DFT results

According to TASK, a 2D form of Bi4Sb2S2Te7 (P1) (2-layer slab) (remark: doubtful) has a VBM depth below vacuum of 5.43 eV.

According to DFT-PBEsol, the (100) surface of ZrTiTe3 (P21/m) (13.5 Å film) has an E_vac − E_F of 4.84 eV.

According to DFT-PBEsol, Ta substituting for Ti in Zn2TiO4 (P4322) (1 in 4) has a computed max. energy gap near E_F of 2.348 eV and a computed HOMO-LUMO gap of 0.000 eV. Experiment gives undoped Zn2TiO4 (cubic inverse spinel, Fd-3m) an optical gap of 3.44 eV (direct Tauc plot, phase assigned within multiphase powder, diffuse reflectance Tauc plot).

At the DFT-r2SCAN level, V_Ag (q = 0) (site 1 of 2) in Y4AuAg3 (P4/mmm) (32-atom simulation cell, with respect to the elemental phases) shows an E_f of 1.41 eV.

According to DFT-HSE06, the (0 1 0) face of ZnSnAsSb (Cc) (film thickness 12.9 Å) has a computed energy band gap of 0.76 eV.

According to DFT (LDA), YAlGeO5 (Pbam) has a computed max. energy gap near E_F of 4.030 eV and a computed HOMO-LUMO gap of 4.030 eV.

According to DFT-r2SCAN, In_Al in Ag5Al2 (P-1) (on 1 of 8 sublattice sites) has a cell parameter a of 4.962 Å, a lattice parameter b of 6.869 Å, a lattice constant c of 7.446 Å, an average distance from the dopant site to its 12 nearest neighbors of 2.926 Å and a relative change in volume per atom of 1.532 %.

According to SOGGA11, a neutral Sn vacancy (3-fold site) in Y4Ni2InSn4 (P-1) (33-atom cell) has an average DOS within approximately ±0.4 eV of the Fermi level of 0.524 states/eV per atom.

At the DFT (LDA) level, the (0 0 1) face of Zr4CuSe4S4 (F-43m) (film thickness 5.2 Å) shows an E_vac − E_F of 4.44 eV.

According to DFT-PBEsol, NaSr2O6I (Fm-3m) has a volume of 13.6 Å3/atom.

At the rSCAN level, lanthanum(III) sulfide (La2S3) (R-3c) shows a volume of 29.6 Å3/atom. In experiments on La2S3 (Pnma), the volume is 25.78 Å³/atom (diffraction).

According to HSE06+D3, a 2D form of WMo2Se3Te3 (Cm) (2-layer slab) (remark: doubtful) has a VBM depth below vacuum of 4.90 eV.

At the DFT-HSE06 level, the (100) surface of Ruddlesden-Popper Ba2ZrO4 (I4/mmm) (10.4 Å film) shows a computed smallest valence-to-conduction band gap at the same k-point of 3.848 eV.

At the DFT-PBEsol level, the (001) surface of Co4Ni5 (I4/mmm) (3.5 Å film) shows a net spin moment of 1.22 Bohr magnetons per atom.

At the BEEF-vdW level, In_Pd (site 2 of 3) in Zr3Pd4 (R-3) (on 1 of 16 sublattice sites) shows an average DOS within approximately ±0.4 eV of the Fermi level of 0.941 states/eV per atom.

At the DFT-r2SCAN level, Ba3CaSn2Sb4 (C2) shows an average DOS within approximately ±0.4 eV of the Fermi level of 0.385 states/eV per atom.

At the GW (G0W0 from r²SCAN) level, Se_F (2-fold site) in BaYF5 (C2/c) (on 1 of 20 sublattice sites) shows a computed max. energy gap near E_F of 3.913 eV and a computed HOMO-LUMO gap of 3.600 eV.

According to DFT-r2SCAN, the (0 1 0) face of MnTiVS4 (Cm) (film thickness 4.9 Å) has a largest on-site spin moment of 4.251 μ_B.

According to DFT-HSE06, the (1 0 1) face of W3B2 (P4/mbm) (film thickness 5.6 Å) (remark: doubtful: it includes the strain energy of another functional's geometry) has an E_surf of 3.59 J/m^2.

According to r²SCAN+rVV10, V_Li (q = 0) in LiCa2RuO6 (P21/c) (40-atom supercell) has an average DOS within approximately ±0.4 eV of the Fermi level of 0.343 states/eV per atom, a near-E_F spin polarization of 64.96 %, a net magnetic moment of the simulation cell (spin only) of 2.998 μ_B and a largest on-site spin moment of 0.465 μ_B.

At the optB86b-vdW level, Pb_Tl (site 1 of 2) in CsRbTl2I4 (P2/m) (on 1 of 8 sublattice sites) shows a net magnetic moment of the simulation cell (spin only) of 1.001 μ_B and a largest on-site spin moment of 0.293 μ_B.

At the DFT-HSE06 level, GeAsF5 (P1) shows a computed energy band gap of 5.20 eV.

At the M08-HX level, Mn substituting for Cu in delafossite CuGaO2 (R-3m) (14.3% Mn) shows a computed HOMO-LUMO gap of 3.480 eV, a net magnetic moment of the simulation cell (spin only) of 4 μ_B and a largest on-site spin moment of 3.859 μ_B.

At the DFT-r2SCAN level, V_O (q = 0) (next to 1 Sc and 1 Ta) in K3ScTa2O9 (P-3m1) (30-atom supercell) shows an average DOS within approximately ±0.4 eV of the Fermi level of 0.372 states/eV per atom.